Computed values

- MgZnO2 in P3m1, neutral O vacancy (next to 4 Zn), 32-atom cell: HSEsol theoretical maximum bandgap in the neighbourhood of the Fermi energy 3.097 eV, theoretical energy gap between occupied and unoccupied states 3.097 eV [experiment: MgZnO2 (alloy, P63mc): band gap = 4.5 eV (film)]
- MoS2, ultrathin sheet: GGA-PBEsol theoretical maximum bandgap in the neighbourhood of the Fermi energy 1.642 eV, theoretical energy gap between occupied and unoccupied states 1.642 eV
- trigonal Sn3SiGe5C9 in #157, point defect In(Sn), 1 in every 6 substituted: PW91 theoretical maximum bandgap in the neighbourhood of the Fermi energy 1.046 eV, theoretical energy gap between occupied and unoccupied states 0.000 eV
- monoclinic GaAl5N6 in #8: GGA-PBE theoretical maximum bandgap in the neighbourhood of the Fermi energy 3.563 eV, theoretical energy gap between occupied and unoccupied states 3.563 eV
- monoclinic Ge2SiN4 in #6, neutral point defect V(N) (site 2 of 8), 42-atom host supercell: HSE06@PBE theoretical maximum bandgap in the neighbourhood of the Fermi energy 1.501 eV, theoretical energy gap between occupied and unoccupied states 1.313 eV, total magnetization of the cell 1 μ_B, largest on-site spin moment 0.170 μ_B
- monoclinic Hf2N2O in #12: GGA-PBE theoretical maximum bandgap in the neighbourhood of the Fermi energy 1.973 eV, theoretical energy gap between occupied and unoccupied states 1.973 eV
- monoclinic InGaAl2O6 in #8, neutral point defect V(Al) (6-fold site), 30-atom host supercell: GGA-PBEsol theoretical maximum bandgap in the neighbourhood of the Fermi energy 2.548 eV, theoretical energy gap between occupied and unoccupied states 0.053 eV
- trigonal W2SSe3 in #156, neutral point defect S(W) (next to 6 Se), 24-atom host supercell: optB88-vdW theoretical maximum bandgap in the neighbourhood of the Fermi energy 0.212 eV, theoretical energy gap between occupied and unoccupied states 0.043 eV
- cubic Na3SbO3 in #217, neutral point defect V(Na), 28-atom host supercell: GGA-PBEsol theoretical maximum bandgap in the neighbourhood of the Fermi energy 2.602 eV, theoretical energy gap between occupied and unoccupied states 0.042 eV
- trigonal TiSiC2 in #156: GGA-PBE theoretical maximum bandgap in the neighbourhood of the Fermi energy 0.839 eV, theoretical energy gap between occupied and unoccupied states 0.839 eV
- cubic Cs2SiF6 in #225: GGA-PBE theoretical maximum bandgap in the neighbourhood of the Fermi energy 6.912 eV, theoretical energy gap between occupied and unoccupied states 6.912 eV
- orthorhombic SnSiO4 in #65: PBE+D3(BJ) theoretical maximum bandgap in the neighbourhood of the Fermi energy 1.772 eV, theoretical energy gap between occupied and unoccupied states 1.772 eV
- trigonal Cd2SSe in #156, biaxially strained by -2.4% in the (0001) plane: r²SCAN0 theoretical maximum bandgap in the neighbourhood of the Fermi energy 2.493 eV, theoretical energy gap between occupied and unoccupied states 2.493 eV
- monoclinic GeSi2N4 in #6, neutral point defect V(N) (site 1 of 8), 28-atom host supercell: HSE03 (remark: doubtful: the moment doesn't fit the electron count, so bands are partly filled on this k-mesh) theoretical maximum bandgap in the neighbourhood of the Fermi energy 1.581 eV, theoretical energy gap between occupied and unoccupied states 0.000 eV, total magnetization of the cell 0.750 μ_B, largest on-site spin moment 0.123 μ_B
- tetragonal In2PAs in #115, neutral point defect V(In), 32-atom host supercell: SCAN theoretical maximum bandgap in the neighbourhood of the Fermi energy 0.440 eV, theoretical energy gap between occupied and unoccupied states 0.000 eV
- NaLi3S2 in Fd-3m, neutral F interstitial, 24-atom cell: GGA-PBEsol theoretical maximum bandgap in the neighbourhood of the Fermi energy 3.070 eV, theoretical energy gap between occupied and unoccupied states 0.000 eV